{"formula": "CoAgBr2", "sg": "R3m, No. 160", "xc": "PBEsol", "ΔEf [eV/atom]": 0.00}
{"formula": "Hf3GeSi2N8", "sg": "Pm, No. 6", "xc": "GLLB-SC", "remark": "doubtful", "mh* (harmonic average over directions) [m_e]": 2.822}
{"formula": "ordered Sn0.5Si0.5O2", "sg": "Cmmm, No. 65", "case": "-1% biaxial strain in the (001) plane", "xc": "PBEsol", "longest center-to-vertex distance in the O coordination polyhedron [angstrom]": 2.262, "εzz (z normal to the (001) plane) [%]": 0.694}
{"formula": "manganese dioxide", "sg": "P4_2nm, No. 102", "case": "-1% biaxial strain in the (001) plane", "experimental value": "unstrained MnO2 (P42/mnm): ordered moment 2.34 μB (for Mn)", "xc": "PBE", "mh* (harmonic average over directions) [m_e]": 2.112, "maximum local spin moment [μB]": 2.509, "strain-induced change in total energy [meV per atom]": 2.407, "mean in-plane stress σ∥ (positive = tensile) [GPa]": -3.786}
{"formula": "Al2CS", "sg": "R3m, No. 160", "case": "-1.2% biaxial strain in the (0001) plane", "xc": "HSE06@PBE", "theoretical band-gap energy [eV]": 1.71}
{"formula": "Sn4S7Te", "sg": "P3m1", "xc": "vdW-DF-C09", "mean density of states in a window of roughly ±0.4 eV centred on EF [states/eV per atom]": 0.146}
{"formula": "MgY2C2", "sg": "P-6m2, No. 187", "xc": "PBEsol", "ΔEf [eV/atom]": 0.20}
{"formula": "Ta3SnS6", "sg": "P6_3/mcm, No. 193", "case": "-2% biaxial strain in the (11-20) plane", "xc": "PBE", "mean density of states in a window of roughly ±0.4 eV centred on EF [states/eV per atom]": 0.251}
{"formula": "RuCoAl", "sg": "Cmcm", "case": "+1% biaxial strain in the (001) plane", "xc": "PBEsol", "net spin moment [μB per atom]": 0.65}
{"formula": "Fe2Pt2PdNi", "sg": "Cm", "case": "+3.6% uniaxial strain along [100], other dimensions held", "xc": "LDA", "theoretical band-gap energy [eV]": 0.00}
{"formula": "Ba2GdSbO6", "sg": "Fm-3m", "xc": "MACE-MPA-0+D3(BJ) (machine-learned potential)", "ΔEf [eV/atom]": -2.91}
{"formula": "bcc iron", "case": "+2% biaxial strain in the (001) plane", "experimental value": "unstrained Fe (Im-3m): saturation moment per atom 2.22 μB (magnetization)", "xc": "r²SCAN", "net spin moment [μB per atom]": 2.63}
{"formula": "CdZn2S3", "sg": "P3m1, No. 156", "xc": "PET-MAD-S 1.6 (machine-learned potential)", "volume per atom [Å^3/atom]": 21.4}
{"formula": "Zn8S7Te", "sg": "P3m1", "case": "+2.4% uniaxial strain along [11-20]", "xc": "PBEsol", "average transverse strain [%]": -0.701}
{"formula": "InSbOF5", "sg": "C2/m", "xc": "SevenNet-0 (machine-learned potential)", "volume per atom [Å^3/atom]": 15.8}
{"formula": "PdNi3Si4", "sg": "Pm, No. 6", "xc": "r²SCAN", "mean density of states in a window of roughly ±0.2 eV centred on EF [states/eV per atom]": 0.244}
{"formula": "ZnGaS2Cl", "sg": "P2/m", "xc": "PBE", "mass per unit volume [g cm⁻³]": 3.665, "average nearest-neighbour interatomic distance [angstrom]": 2.408, "a-axis length [angstrom]": 4.148, "b lattice parameter [angstrom]": 3.515, "c-axis length [angstrom]": 7.414, "lattice parameter β (conventional cell) [deg]": 100.4}
{"formula": "SrHfZn2", "sg": "P4/mmm", "case": "+1% uniaxial strain along [001]", "xc": "PBEsol", "volume per atom [Å^3/atom]": 21.2}
{"formula": "CdGeO2", "sg": "Pnma, No. 62", "xc": "rev-vdW-DF2", "mass per unit volume [g cm⁻³]": 5.952, "average nearest-neighbour interatomic distance [angstrom]": 1.960, "a-axis length [angstrom]": 6.765, "b lattice parameter [angstrom]": 4.637, "c-axis length [angstrom]": 7.720, "mean Cd-site bond distance (CN = 4) [angstrom]": 2.330}
{"formula": "PbAl2SnO6", "sg": "Fm-3m, No. 225", "case": "on the lattice of PbV2SnO6", "xc": "AM05", "theoretical band-gap energy [eV]": 0.00}
{"formula": "Sr2MnAlO6", "sg": "P4/mmm, No. 123", "xc": "SevenNet-l3i5 (machine-learned potential)", "bulk modulus B [GPa]": 140}
{"formula": "ordered Fe2Ga0.5Al0.5B2", "sg": "Cmmm, No. 65", "case": "spins alternating (001) planes", "xc": "PBEsol", "net spin moment [μB per atom]": 0.00}
{"formula": "AgAuHgSiS4", "sg": "I-4, No. 82", "xc": "PBE", "remark": "doubtful: it includes the strain energy of another functional's geometry", "ΔEf [eV/atom]": -0.22}
{"formula": "ordered Sc0.25Ga0.5Al0.25N", "sg": "P-42m, No. 111", "xc": "PET-MAD-S 1.6 (machine-learned potential)", "Voigt–Reuss–Hill shear modulus [GPa]": 85.61, "modulus of elasticity (Hill average) [GPa]": 221.5, "second-order elastic constant C11 [GPa]": 248.9, "second-order elastic constant C12 [GPa]": 147.6, "second-order elastic constant C13 [GPa]": 143.8, "second-order elastic constant C33 [GPa]": 243.1}